{"compound": "GeSi9", "space_group": "R3m", "system": "neutral Ge-on-Si antisite (site 7 of 9), 40-atom cell", "method": "PBE0@PBE", "theoretical max. energy gap near EF [eV]": 1.708, "theoretical E_gap (HOMO-LUMO) [eV]": 1.708}
{"compound": "GaAlAsSb", "space_group": "Pm", "method": "PBE0@PBE", "theoretical max. energy gap near EF [eV]": 1.483, "theoretical E_gap (HOMO-LUMO) [eV]": 1.483}
{"compound": "ordered Si0.5Ge0.5", "space_group": "P-6m2", "method": "HSEsol", "theoretical max. energy gap near EF [eV]": 1.067, "theoretical E_gap (HOMO-LUMO) [eV]": 1.067, "observed": "Si0.5Ge0.5 (alloy, amorphous): optical gap = 1.43 eV (film, hydrogenated a-Si,Ge:H, about 50 at.% Ge, magnetron sputtered, Tauc plot)"}
{"compound": "ordered MoS1.25Se0.75", "space_group": "P3m1", "system": "arsenic dopant on a sulfur site (site 3 of 5), 5% As", "method": "r2SCAN+rVV10", "remark": "doubtful", "theoretical max. energy gap near EF [eV]": 0.333}
{"compound": "O3-CoNaO2", "system": "neutral cobalt vacancy defect, 28-atom cell", "method": "DFT-PBE", "theoretical max. energy gap near EF [eV]": 0.427, "theoretical E_gap (HOMO-LUMO) [eV]": 0.278}
{"compound": "Ta2InLuO8", "space_group": "P2", "method": "HSE06+D3(BJ)", "theoretical max. energy gap near EF [eV]": 5.333, "theoretical E_gap (HOMO-LUMO) [eV]": 5.333}
{"compound": "GaInS3", "space_group": "R32", "method": "DFT-r2SCAN", "remark": "doubtful: the k-points may have missed a band edge, or a crossing of bands", "theoretical max. energy gap near EF [eV]": 1.083, "theoretical E_gap (HOMO-LUMO) [eV]": 1.083, "observed": "GaInS3 (P61): band gap = 2.73 eV (imaging spectroscopic ellipsometry)"}
{"compound": "halite (NaCl)", "system": "selenium dopant on a chlorine site, 1 in 27", "method": "PBE0", "theoretical max. energy gap near EF [eV]": 3.369, "theoretical E_gap (HOMO-LUMO) [eV]": 2.302, "net spin magnetic moment per cell [μ_B]": 1, "maximum atom-resolved spin moment [μ_B]": 0.508, "observed": "undoped NaCl (NaCl structure, Fm-3m): band gap = 8.6 eV"}
{"compound": "MoSSe", "space_group": "P63mc", "system": "P substituting for S, 1 in 8", "method": "GFN1-xTB (tight binding)", "remark": "doubtful: it relaxed to a cell whose proportions differ from the given one's by over 8%", "theoretical max. energy gap near EF [eV]": 0.516, "theoretical E_gap (HOMO-LUMO) [eV]": 0.000, "observed": "MoSSe (P3m1): band gap = 1.96 eV (film, 1 layer, 13 K, scanning tunnelling spectroscopy)"}
{"compound": "ordered W0.5Mo0.5S2", "space_group": "P-3m1", "system": "chromium dopant on a tungsten site, 1 in 6", "method": "r2SCAN+rVV10", "remark": "doubtful", "theoretical max. energy gap near EF [eV]": 0.640, "theoretical E_gap (HOMO-LUMO) [eV]": 0.640, "observed": "undoped W0.5Mo0.5S2 (alloy, P63/mmc): band gap = 1.4 eV (photoluminescence at ambient conditions)"}
{"compound": "Sc4SSe3Te2", "system": "two-dimensional structure", "method": "DFT-r2SCAN", "theoretical max. energy gap near EF [eV]": 0.752, "theoretical E_gap (HOMO-LUMO) [eV]": 0.752}
{"compound": "Ga2AlP3", "space_group": "P3m1", "method": "DFT-PBEsol", "theoretical max. energy gap near EF [eV]": 1.363, "theoretical E_gap (HOMO-LUMO) [eV]": 1.363}
{"compound": "AlSe", "space_group": "C2/m", "system": "neutral aluminum vacancy defect, 36-atom cell", "method": "r2SCAN+D3(BJ)", "theoretical max. energy gap near EF [eV]": 1.493, "theoretical E_gap (HOMO-LUMO) [eV]": 0.000}
{"compound": "Mg2GeSiN4", "space_group": "Pc", "system": "neutral germanium-on-magnesium antisite (site 2 of 2), 32-atom cell", "method": "HSE06@PBE", "theoretical max. energy gap near EF [eV]": 2.668, "theoretical E_gap (HOMO-LUMO) [eV]": 2.668}
{"compound": "ordered Sc0.5Al0.5N", "space_group": "R-3m", "system": "oxygen dopant on a nitrogen site, 1 in 14", "method": "AM05", "theoretical max. energy gap near EF [eV]": 0.835, "theoretical E_gap (HOMO-LUMO) [eV]": 0.000}
{"compound": "ordered Sc0.5In0.5N", "space_group": "P4/mmm", "system": "neutral scandium vacancy defect, 32-atom cell", "method": "DFT-r2SCAN", "remark": "doubtful: the moment doesn't fit the electron count, so bands are partly filled on this k-mesh", "theoretical max. energy gap near EF [eV]": 0.811, "theoretical E_gap (HOMO-LUMO) [eV]": 0.000}